DFT results

CClN [Pmmn], at 1.5 GPa
functional: r2SCAN+D3(BJ)
cell volume per atom: 17.4 Å³ per atom
observed: CClN (Pmmn) at ambient pressure: volume 21.63 Å³/atom (diffraction)

Na6S2Se [I4/mmm]
functional: PET-OMat-S (machine-learned potential)
cell volume per atom: 24.7 Å³ per atom